Simulation summary

| Compound | Space group | Case | Method | Remark | Computed Eg [eV] | measured |
|---|---|---|---|---|---|---|
| Zn2Cd4Te5Se | Cm, no. 8 | - | GW (G0W0 from HSE06) | - | 1.80 | - |
| SrCa4O5 | C2/m | - | vdW-DF3-opt2 | - | 3.50 | - |
| AgBGeO4 | I-4, no. 82 | - | MS-PBEl | - | 1.98 | - |
| Hg2Zn3S4Se | I-4m2 | - | HSE06 | - | 1.25 | - |
| InAl5 | Pmmm, no. 47 | - | HSE06 | - | 0.00 | - |
| C54 TiSi2 | - | +2% biaxial strain in the (010) plane, other dimensions held | HSE06 | - | 0.00 | unstrained TiSi2 (face-centred orthorhombic, Fddd): band gap = 0 eV (a metal, no gap) |
| YLuO3 | Pnma, no. 62 | +4.5% biaxial strain in the (001) plane, other dimensions held | HSE06 | - | 5.54 | - |
| Mo4W5 | P-3m1, no. 164 | +3% shear strain between [1-100] and [0001] | r2SCAN | - | 0.00 | - |
| MnFeO3 | R3, no. 146 | - | HSE06 | doubtful | 2.05 | - |
| AlBN2 | P-4m2, no. 115 | - | HSE06 | - | 3.97 | - |
| Ag3VTe4 | P-43m, no. 215 | +1% biaxial strain in the (110) plane | r2SCAN | - | 0.60 | - |
| Au6Cu | P4/mmm | - | HSE06 | - | 0.00 | - |
| cubic perovskite SrFeO3 | Pm-3m | +1.5% uniaxial strain along [001] | HSE06 | - | 0.00 | SrFeO3 (Pm-3m): band gap = 0.0 eV (film, ellipsometry) |
| ordered BeSnP1.5As0.5 | C2, no. 5 | - | HSE06 | - | 1.48 | - |
| Rb2CdZrO4 | I-4, no. 82 | - | LDA | - | 2.65 | - |
| CTe2 | Pa-3, no. 205 | - | LDA | - | 0.82 | - |